Computed values

formula  symmetry  system  functional  mean atomic volume [Å³ per atom]  measured
Cu1 Pd2 Sc1  P4/mmm  -  r2SCAN meta-GGA  14.9  -
Ge1 La2 Pt1  Amm2  -  PET-OMat-S (machine-learned potential)  26.6  -
AlBNP  P3m1  +0.75% biaxial strain in the (0001) plane  PET-OMAD-S (machine-learned potential)  11.6  -
La1 P1 Rh1  I4$_{1}$md  -1.6% uniaxial strain along [110]  r2SCAN meta-GGA  20.4  -
ordered Ta$_{2}$Al$_{0.5}$Ga$_{0.5}$  I422  -  PET-MAD-S 1.6 (machine-learned potential)  16.8  -
Ag2 La1 Se6 Sr2 Y1  Cm  -  SevenNet-l3i5 (machine-learned potential)  27.5  -
Ca4MgTe5  Immm  -  r2SCAN meta-GGA  31.3  -
TaHfMoRh  P4mm  -  SCAN  16.5  -
MgO2  Pa-3  -  MS-PBEl  9.7  -
Cl1 Ga1 Hg1  P3m1  -  rev-vdW-DF2  28.3  -
Be1 O4 Zn3  I$\bar{4}$2m  -  r2SCAN meta-GGA  10.3  -
Hf2 N3 Y1  P$\bar{3}$m1  -  HSE06 hybrid DFT  12.4  -
Be1 Ge2 Mg1 P4  I$\bar{4}$  -1% biaxial strain in the (110) plane  r2SCAN meta-GGA  19.5  -
Bi1 S3 Sc1  R3c  +1.6% uniaxial strain along [1-100]  PET-OMAD-S (machine-learned potential)  23.5  -
In4TeSe2S  Cm  -  PET-MAD-S 1.6+D3(BJ) (machine-learned potential)  29.9  -
Nb  Fddd  -  DFT (PBEsol)  17.8  Nb (Im-3m): volume = 18.07 Å³/atom (diffraction)